Within r2SCAN, GaInPAs (space group P2221) is found to have a theoretical band-gap energy of 0.79 eV.
Within GW (G0W0@r2SCAN), cubic ReK<sub>2</sub>Cl<sub>6</sub> (remark: not the ground state) is found to have a theoretical band-gap energy of 3.78 eV.
Within SCAN+rVV10, C<sub>10</sub>H<sub>16</sub>N<sub>2</sub>O<sub>3</sub>Te<sub>4</sub> (space group No. 15) is found to have an average electron effective mass of 3.72 m_0.
sinoite (Si<sub>2</sub>N<sub>2</sub>O) was studied in TM, where its V/N equals 11.8 Å³/atom. In experiments on Si2N2O (Cmc21), the volume is 11.76 Å³/atom (diffraction).